DFT results

[AM05] PbCdSe2 in R3m (remark: doubtful: it includes the strain energy of another functional's geometry): energy of formation = -0.4 eV per atom
[HSE] LaNi2Ag3 in P6/mmm: energy of formation = -0.1 eV per atom
[rigid-ion Morse (force field)] HP-clinoenstatite magnesium metasilicate: volume = 11 Å³ per atom [observed: MgSiO3 (Pbca): volume 10.41 Å³/atom (diffraction)]
[r²SCAN] InGa3P3Sb in P3m1, at 1 GPa: lowest optical phonon at the zone centre (negative if imaginary) = 43.96 cm⁻¹